First-principles data

crystal & space group & case & theory & volume [A^3/atom] & measured \\
\hline
InGa$_{4}$As$_{5}$ & Imm2, no. 44 & +2% isotropic strain within the (001) plane & AM05 & 25 & - \\
PtCo$_{2}$NiB$_{4}$ & Pm, no. 6 & -1.5% isotropic strain within the (100) plane & GGA-PBEsol & 8 & - \\
Cd$_{2}$Hg$_{2}$STe$_{3}$ & Pm, no. 6 & -2.4% isotropic strain within the (100) plane & GGA-PBEsol & 32 & - \\
zinc-blende SiC & - & - & PBEsol+D3(BJ) & 10 & volume = 10.35 Å³/atom (diffraction) \\
SnGe & P63mc & - & optB88-vdW & 30 & - \\
GaAlN$_{2}$ & Cm, no. 8 & - & PET-MAD-S 1.6 (machine-learned potential) & 11 & - \\
Mg2Cu2SiGeO8 & Imm2 & +3.6% biaxial strain in the (100) plane & GGA-PBEsol & 10 & - \\
Sc$_{2}$InAlN$_{4}$ & C2/m, no. 12 & ε_[100] = +1.6%, uniaxial & PET-OMat-S (machine-learned potential) & 11 & - \\